We ran r²SCAN on HfZrZnN [Cmcm, No. 63] and found that its volume is 15.3 A^3/atom. Experimentally, Sm2Ti2O5S2 (I4/mmm) has a volume of 15.22 Å³/atom (diffraction). We ran r²SCAN+rVV10 on Sm2Ti2O5S2 [I4/mmm] and found that its volume is 15.2 A^3/atom. When CdAlSbTe [R3m] is calculated with r²SCAN+rVV10, the volume is 32.5 A^3/atom. As measured, Th2S3 (Pnma) has a volume of 23.61 Å³/atom (diffraction). We ran r²SCAN on Th2S3 [Pnma, No. 62] and found that its volume is 23.5 A^3/atom. We ran r²SCAN on Li5NiNb6O18 [P1] and found that its volume is 10.6 A^3/atom. When Nd2MnGaO6 [P21/c, No. 14] is calculated with HSE, the volume is 11.8 A^3/atom. When LiNO3 [R-3c] is calculated with r²SCAN, the volume is 9.4 A^3/atom. We ran r²SCAN+rVV10 on Na2Sn(OH)6 [P-3, No. 147] and found that its volume is 9.1 A^3/atom. We ran r²SCAN on BaZn2Al5 [Immm] and found that its volume is 19.9 A^3/atom. When Zn15PbSi16As16P16 [C2, No. 5] is calculated with r²SCANh, the volume is 20.4 A^3/atom. When Zr6Zn23Si [Fm-3m, No. 225] is calculated with r²SCAN, the volume is 15.4 A^3/atom. We ran r²SCAN on Dy3Au3Sb4 [I-43d, No. 220] and found that its volume is 24.1 A^3/atom. We ran r²SCAN on Zr6PtPb2 [P-62m] and found that its volume is 22.7 A^3/atom. When Zr2Ru5Si3 [Cmc21, No. 36] is calculated with r²SCAN, the volume is 14.8 A^3/atom. When GaAl2N3 [Cm, No. 8] is calculated with HSE, the volume is 10.7 A^3/atom. When Ba8Zn7Pt(CO3)8F16 [Pm, No. 6] is calculated with r²SCAN, the volume is 12.7 A^3/atom. In experiments on Sr7Nb6O21 (R-3), the volume is 13.20 Å³/atom (diffraction). When Sr7Nb6O21 [R-3, No. 148] is calculated with r²SCAN+rVV10, the volume is 13.2 A^3/atom. When Ta3Fe8Al [P3m1, No. 156] is calculated with r²SCAN, the volume is 13.2 A^3/atom. When Cu2HfSn [Fm-3m, No. 225] is calculated with r²SCAN, the volume is 16.2 A^3/atom. We ran r²SCAN on Zr3MoC4 [Pm-3m, No. 221] and found that its volume is 12.3 A^3/atom. We ran r²SCAN on ZnMn3O7 [R-3] and found that its volume is 10.6 A^3/atom. When NbSi [Fm-3m, No. 225] is calculated with r²SCAN, the volume is 17.0 A^3/atom. We ran r²SCAN+rVV10 on Al2Si2O7 [C2/c, No. 15] and found that its volume is 10.4 A^3/atom. When Ag40BiSb7S32 [Cm, No. 8] is calculated with r²SCANh, the volume is 21.3 A^3/atom.